DFT results

Formula & Symmetry & Case & Functional & Remark & Result & measured \\
\hline
Nb$_{2}$WCrN$_{4}$ & Amm2 & ε$_{biax}$ = +2% in the (001) plane & PBE & - & density of states N(E) averaged over approximately E$_{F}$ ± 0.2 eV 0.371 states/eV per atom; spin polarisation in the vicinity of the Fermi level 70.42 %; max. atomic spin moment m$_{s}$ 1.809 μB & - \\
W2PtNi & Pmmm & - & r2SCAN & - & density of states N(E) averaged over approximately E$_{F}$ ± 0.2 eV 0.742 states/eV per atom; average Fermi velocity 3.773 10⁵ m/s & - \\
PdNiGe$_{2}$ & P2$_{1}$/m & ε$_{biax}$ = -3% in the (010) plane & vdW-DF-cx & - & density of states N(E) averaged over approximately E$_{F}$ ± 0.2 eV 0.329 states/eV per atom & - \\
La$_{2}$Ni$_{2}$In & P4/mbm & - & LAK & - & density of states N(E) averaged over approximately E$_{F}$ ± 0.2 eV 0.669 states/eV per atom & - \\
TiCo2Al & P4/mmm & -3% uniaxial strain along [001] & PBE & - & density of states N(E) averaged over approximately E$_{F}$ ± 0.2 eV 0.534 states/eV per atom; average Fermi velocity 2.976 10⁵ m/s; spin polarisation in the vicinity of the Fermi level 23.08 %; max. atomic spin moment m$_{s}$ 0.501 μB & unstrained TiCo2Al (Fm-3m): ordered moment 0.35 μB (for Co) \\
rock-salt titanium nitride & - & uniaxially strained by -0.75% along [110] & LDA & - & density of states N(E) averaged over approximately E$_{F}$ ± 0.2 eV 0.385 states/eV per atom; average Fermi velocity 7.547 10⁵ m/s; energy relative to the unstrained structure 0.787 meV/atom; uniaxial stress σ (positive in tension) -3.732 GPa & - \\
BiNbTe4 & P-6m2 & - & LDA (VWN) & - & density of states N(E) averaged over approximately E$_{F}$ ± 0.2 eV 0.863 states/eV per atom & - \\
Ga$_{4}$O$_{4}$TeSe & Cmmm & - & PBEsol & doubtful & density of states N(E) averaged over approximately E$_{F}$ ± 0.2 eV 0.238 states/eV per atom & - \\
CoZnOS & P3m1 & (0001) biaxial strain, ε$_{∥}$ = +2.4%, ε$_{⊥}$ = 0 & PBE & - & density of states N(E) averaged over approximately E$_{F}$ ± 0.2 eV 0.187 states/eV per atom; average Fermi velocity 1.361 10⁵ m/s; spin polarisation in the vicinity of the Fermi level -88.95 %; max. atomic spin moment m$_{s}$ 2.606 μB & - \\
LiGaGe & P6$_{3}$mc & ε$_{biax}$ = +2% in the (0001) plane & PBE & doubtful & density of states N(E) averaged over approximately E$_{F}$ ± 0.2 eV 0.108 states/eV per atom & - \\
TiMoSe4 & P-6m2 & +2% uniaxial strain along [0001], other dimensions held & PBE+D3(BJ) & doubtful & density of states N(E) averaged over approximately E$_{F}$ ± 0.2 eV 0.216 states/eV per atom & - \\
Ti$_{6}$InAlC$_{2}$ & P4/mmm & under +2.25% shear between [001] and [100] & PBEsol & - & density of states N(E) averaged over approximately E$_{F}$ ± 0.2 eV 0.622 states/eV per atom; energy relative to the unstrained structure 2.034 meV/atom; τ$_{shear}$ 2.025 GPa & - \\
Li$_{2}$Lu & Fd-3m & - & PBE+D3(BJ) & - & density of states N(E) averaged over approximately E$_{F}$ ± 0.2 eV 0.820 states/eV per atom & - \\
V$_{2}$W$_{3}$C$_{2}$N$_{3}$ & Pm & - & LDA & - & density of states N(E) averaged over approximately E$_{F}$ ± 0.2 eV 0.198 states/eV per atom & - \\
gamma-TiCu & - & - & PBE & - & density of states N(E) averaged over approximately E$_{F}$ ± 0.2 eV 0.618 states/eV per atom & - \\
MnCr2CoB2 & Cm & - & PBEsol & - & density of states N(E) averaged over approximately E$_{F}$ ± 0.2 eV 0.651 states/eV per atom & - \\